Calculated properties

## Sc6CuAuIn4 [#139]
r²SCAN results
a-axis lattice constant: 4.717 Å
lattice parameter c: 22.67 Å
mass per unit volume: 6.515 g/cm^3
average nearest-neighbor distance ⟨dNN⟩: 2.982 Å

## ordered Ba0.5Sr0.5S0.5Te0.5 [#160]
r²SCAN results
wavenumber of the lowest-lying optical phonon at the Brillouin zone centre (negative if imaginary): 79.65 cm-1
average high-frequency dielectric constant: 4.964
long-wavelength refractive index n∞ averaged over polarisation directions: 2.228
refractive index difference ne − no: -0.011

## Mg2Si2P3Sb [C2]
r²SCAN results
remark: without LO-TO splitting
highest-frequency Γ mode without LO–TO splitting: 468 cm-1

## KRbSe [#216]
PBEsol results
volume per atom: 39.2 Å^3/atom

## ordered In0.5Al0.25Ga0.25P0.75As0.25 [#8], -1% isotropic strain within the (010) plane
r²SCAN results
volume per atom: 23.2 Å^3/atom

## HfSnO4 [#141]
MACE-MPA-0+D3(BJ) (machine-learned potential) results
volume per atom: 13.2 Å^3/atom

## RbCu2AgTeSe [#8]
LDA results
hole effective mass (harmonic mean over directions): 0.408 m_0
G_VRH: 11.56 GPa
aggregate Young's modulus Y (VRH): 29.35 GPa
ω_max(Γ) of the simulation cell: 324.8 cm-1
ΔH_mix relative to RbCu3TeSe (P3m1) and RbAg3TeSe (P3m1): -5.051 meV per atom
ν_VRH: 0.269

## Ir3Ga2B [#25]
PBEsol results
wavenumber of the lowest-lying optical phonon at the Brillouin zone centre (negative if imaginary): 57.15 cm-1

## Cu2TeBr6 [#148], +2.4% axial strain along [1-100] at fixed cross-section
HSE06+D3 results
average nearest-neighbor distance ⟨dNN⟩: 2.419 Å
minimum distance from Te to its nearest neighbors: 2.723 Å
maximum first-shell bond length around tellurium: 2.733 Å

## ordered GaTe0.5S0.5 [#160], at 2 GPa
r2SCAN+D3(BJ) results
a-axis lattice constant: 3.807 Å
lattice parameter c: 23.36 Å
mass per unit volume: 5.084 g/cm^3
average nearest-neighbor distance ⟨dNN⟩: 2.442 Å
minimum distance from S to its nearest neighbors: 2.396 Å
maximum first-shell bond length around sulfur: 2.396 Å

## ordered Cs0.5Rb0.25K0.25F [#10]
r²SCAN results
average high-frequency dielectric constant: 2.161
long-wavelength refractive index n∞ averaged over polarisation directions: 1.470

## Mg2Hf3GeO10 [Cm]
MACE-MPA-0 (machine-learned potential) results
vt (polycrystal): 3.062 km s⁻¹
elastic Debye temperature θD: 433.2 K

## lithium peroxide (LiO) [#62]
PBEsol results
remark: without LO-TO splitting
highest-frequency Γ mode without LO–TO splitting: 876 cm-1
lab value: LiO (P63/mmc): highest zone-centre phonon 788 cm⁻¹ (powder, Raman)

## GaAl4N2P3 [#119], +0.8% isotropic strain within the (001) plane
SG4 results
wavenumber of the lowest-lying optical phonon at the Brillouin zone centre (negative if imaginary): 84.63 cm-1

## HfCuSi2 [#129], -2.4% isotropic strain within the (001) plane
r2SCAN+SOC results
volume per atom: 14.7 Å^3/atom

## ScTiCuGa [#99]
PBEsol results
wavenumber of the lowest-lying optical phonon at the Brillouin zone centre (negative if imaginary): 131.2 cm-1